At the HSE06 hybrid DFT level, Sr2Zn3NiSi4N2 in C222 shows a V/N of 16.4 Å³ per atom.
According to HSE06 hybrid DFT, KTlPb2Cl6 in R3 (+3% biaxial strain in the (10-10) plane, other dimensions held) has a theoretical band-gap energy of 3.95 eV.
At the DFT (PBEsol) level, Ta3P5 in Cmcm shows an average DOS within approximately ±0.4 eV of the Fermi level of 0.427 states/eV per atom, a Hill shear modulus of 51.26 GPa, a Hill Young's modulus EH of 132.9 GPa, a ν (Hill average) of 0.296, a longitudinal sound velocity vl (polycrystalline) of 4.574 km s⁻¹ and an isotropic aggregate VS of 2.462 km s⁻¹.
At the vdW-DF3-opt1 level, Ta in Im-3m shows a V/N of 17.7 Å³ per atom. Measurements on it find a volume of 18.06 Å³/atom (diffraction).
According to TM, RhAg5 in P4/mmm (remark: doubtful: it includes the strain energy of another functional's geometry) has a ΔHf of 0.12 eV/atom.
At the DFT (PBEsol) level, ZnPt in Pm-3m (remark: doubtful: the cell is unstable against strain in DFT) shows a stiffness matrix element C11 of 144.7 GPa, a stiffness matrix element C12 of 232.3 GPa and a stiffness matrix element C44 of 100.1 GPa.
At the SevenNet-l3i5 (machine-learned potential) level, LuAlNb2O8 in Cm (remark: without LO-TO splitting) shows a maximum zone-center phonon frequency (no LO-TO splitting) of 892 1/cm.
According to DFT (PBEsol), Na2MgSnSe4 in I-4 (at 2 GPa) has a V/N of 25.7 Å³ per atom.
According to HSE06 hybrid DFT, Ba2SnF6 in Immm has a theoretical band-gap energy of 5.12 eV.
At the DFT-LDA level, Cd2GeSiN4 in I-4 shows a ΔHf of -0.59 eV/atom.
According to r2SCAN meta-GGA, Lu2BiTe in R-3m (remark: without LO-TO splitting) has a maximum zone-center phonon frequency (no LO-TO splitting) of 136 1/cm.
At the r2SCAN+SOC level, Sr2Y2AgAuSe6 in Amm2 (remark: doubtful: it includes the strain energy of another functional's geometry) shows a ΔHf of -1.72 eV/atom.
According to r2SCAN meta-GGA, Ca3Al2Te6 in R3 has a hole effective mass (harmonic mean over directions) of 1.225 m₀.
At the HSE06 hybrid DFT level, KBiO2 in C2/c shows a theoretical band-gap energy of 2.72 eV.
At the DFT-LDA level, Al4PAs3 in Pm shows a hole effective mass (harmonic mean over directions) of 0.314 m₀.
According to DFT (PBEsol), V3Ru in Immm has an average DOS within approximately ±0.2 eV of the Fermi level of 0.647 states/eV per atom and a mean carrier speed at the Fermi energy of 4.440 10⁵ m/s.
According to SG4, In2Ga2AsSb3 in Pmm2 ((100) plane strained biaxially by -1%) has a lowest zone-centre optic mode frequency (negative when imaginary) of 31.76 1/cm.
At the HSE06 hybrid DFT level, chalcopyrite ZnGeAs2 (-3% strain along the [100] axis, no transverse cell relaxation) shows a lowest zone-centre optic mode frequency (negative when imaginary) of 70.85 1/cm.
At the r2SCAN meta-GGA level, NiCu4 in I4/m ((001) plane strained biaxially by +2.4%) shows a cell parameter a of 5.738 angstrom, a cell length c of 3.437 angstrom, a mass per unit volume of 9.181 g/cm^3, an avg. NN distance rNN of 2.490 angstrom, a shortest bond length from Cu to its first coordination sphere of 2.489 angstrom and a longest Cu bond length in the first coordination shell of 2.585 angstrom.
According to r2SCAN meta-GGA, Pb2MgSSe2 in Imm2 has a lowest zone-centre optic mode frequency (negative when imaginary) of -33.85 1/cm.
According to r2SCAN+SOC, Ag2CdPbS2Se2 in Fmm2 has a V/N of 26.9 Å³ per atom.
At the DFT (PBEsol) level, InP shows a ν (Hill average) of 0.291, an estimated Vickers hardness (empirical correlation) of 4.888 GPa, a longitudinal sound velocity vl (polycrystalline) of 4.801 km s⁻¹, an isotropic aggregate VS of 2.606 km s⁻¹ and a θD from elastic constants of 294.5 K. When InP (F-43m) is measured, the Poisson's ratio is 0.369 (zincblende, single crystal, 300 K, stress and transverse strain within {111} plane, from measured elastic constants, ultrasonic wave velocities), the Knoop hardness is 535 kgf/mm² (zincblende, 300 K), the longitudinal speed of sound is 5.13 km/s (zincblende, 300 K), the transverse speed of sound is 3.103 km/s (zincblende, 300 K, one of two shear modes) and the Debye temperature is 321 K (zincblende, 300 K).
At the DFT-LDA level, β-SrCN2 (at 8 GPa) shows a hole effective mass (harmonic mean over directions) of 0.777 m₀.
According to HSE06 hybrid DFT, Cs3CuF6 in P-1 (at 2 GPa) has a theoretical band-gap energy of 3.99 eV.